| compound | symmetry | case | measured | method | remark | maximum zone-center phonon frequency (no LO-TO splitting) [cm^-1] |
|---|---|---|---|---|---|---|
| ordered Ge0.5Si0.5O2 | Cmmm | on the lattice of SnSiO4 | - | DFT-PBE | without LO-TO splitting | 692 |
| ordered In0.5Ga0.5S | P6_3mc | on the lattice of InGaSe2 | - | r2SCAN+rVV10 | without LO-TO splitting | 297 |
| ordered Ca0.5Sr0.5O2 | I422 | +1.5% uniaxial strain along [001] | - | DFT-PBEsol | without LO-TO splitting | 870 |
| YSc5N6 | C2/m | - | - | PET-MAD-S 1.6+D3(BJ) (machine-learned potential) | without LO-TO splitting | 672 |
| AgNaI2O6 | Pc | - | - | MACE-MPA-0 (machine-learned potential) | doubtful: it relaxed to a cell whose proportions differ from the given one's by over 8%; without LO-TO splitting | 757 |
| Pt2Si | I4/mmm | +0.5% uniaxial strain along [001] | - | CHGNet 0.3.0 (machine-learned potential) | without LO-TO splitting | 213 |
| AlCu2Ta | P4mm | - | - | DFT-PBEsol | without LO-TO splitting | 317 |
| InSe | I4/mcm | - | InSe (gamma (layered), R3m): highest zone-centre phonon 227 cm⁻¹ (Raman) | DFT (r2SCAN) | without LO-TO splitting | 234 |
| delta′-Al3Li | Pm-3m | +6.75% shear strain between [001] and [110] | - | CHGNet 0.3.0 (machine-learned potential) | without LO-TO splitting | 336 |
| CrBr2 | P4_2/mnm | - | - | rev-vdW-DF2 | without LO-TO splitting | 227 |
| Cd2Mg2TeSe3 | R3m | - | - | DFT-PBEsol | without LO-TO splitting | 314 |
| In4PAs3 | R3m | - | - | GFN1-xTB (tight binding) | without LO-TO splitting | 335 |
| TaTi | Cmmm | - | - | DFT-PBE | without LO-TO splitting | 172 |
| ordered Ga0.5Al0.5Sb | P3m1 | -1% biaxial strain in the (11-20) plane | - | DFT-PBEsol | without LO-TO splitting | 323 |
| SnPbSe2 | R-3m | - | - | MACE-MPA-0 (machine-learned potential) | without LO-TO splitting | 135 |
| BaSrTi2O6 | I4mm | +1.5% uniaxial strain along [100] | - | DFT-PBEsol | without LO-TO splitting | 782 |